Calculated properties

TaRh3H (Pm-3m) was studied in DFT (PBE), where its formation energy equals -0.48 eV/atom.
LiTlS2 (R-3m) was studied in r2SCANh, where its formation energy equals -0.68 eV/atom.
Within DFT (PBE), rhombohedral Ba2BiNbO6 (R3) (non-spin-polarized) is found to have a formation energy of -2.46 eV/atom.
Within HSEsol, hexagonal BaCdOTe (P63mc) is found to have a formation energy of -1.67 eV/atom.
Within r2SCAN meta-GGA, monoclinic Li5Cr2H12 (C2/m) is found to have a formation energy of -0.26 eV/atom.
Within DFT (PBE), tetragonal La4MgMn4I (P4/m) is found to have a formation energy of 0.11 eV/atom.
orthorhombic Sc3Fe4AlGe (I212121) was studied in r2SCAN meta-GGA, where its formation energy equals -0.35 eV/atom.
orthorhombic Ti3BeN (Cmcm) was studied in r2SCAN meta-GGA, where its formation energy equals -0.95 eV/atom.
Within r2SCAN meta-GGA, monoclinic Sr2Pt2Sn (C2/c) is found to have a formation energy of -0.96 eV/atom.
Within r2SCAN meta-GGA, BaMg(CO3)2 (R3m) is found to have a formation energy of -2.28 eV/atom. In experiments on BaMg(CO3)2 (R-3c), the formation enthalpy is -2351 kJ/mol, or -2.437 eV/atom (298.15 K, temperature dependence of the solubility product).
Within r2SCAN meta-GGA, hexagonal KSrP (P63/mmc) is found to have a formation energy of -0.63 eV/atom.
Within r2SCAN meta-GGA, CaTa2O4 (Pmc21) is found to have a formation energy of -2.88 eV/atom.
Fe4Mo2O13 (P-1) was studied in r2SCAN meta-GGA, where its formation energy equals -1.71 eV/atom.
Within HSE06 hybrid DFT, rhombohedral La2OSeF2 (R-3m) is found to have a formation energy of -3.62 eV/atom.
rhombohedral NaLuO2 (R-3m) was studied in HSE06 hybrid DFT, where its formation energy equals -2.88 eV/atom.
Within DFT (PBE), tetragonal Ba2ZnF6 (I4/mmm) is found to have a formation energy of -3.34 eV/atom.
Within r2SCAN meta-GGA, monoclinic Eu2HfO4 (P21/c) is found to have a formation energy of -3.42 eV/atom.
cubic cesium copper tribromide (Pm-3m) was studied in r2SCAN meta-GGA, where its formation energy equals -1.07 eV/atom.
monoclinic Na4VO4F (Cc) was studied in DFT (PBE), where its formation energy equals -2.26 eV/atom.
orthorhombic ferrous phosphate (Pbca) was studied in r2SCAN+U, where its formation energy equals -2.10 eV/atom.
tetragonal WCo2Ir4Ga (P4/mmm) was studied in r2SCAN meta-GGA, where its formation energy equals -0.23 eV/atom.
BaHgPb (P63mc) was studied in r2SCAN meta-GGA, where its formation energy equals -0.65 eV/atom.
Within r2SCAN meta-GGA, BaPb4WO8 (F-43m) is found to have a formation energy of -1.87 eV/atom.
Within r2SCAN+rVV10, tetragonal Au2WSe4 (I-42m) is found to have a formation energy of -0.16 eV/atom.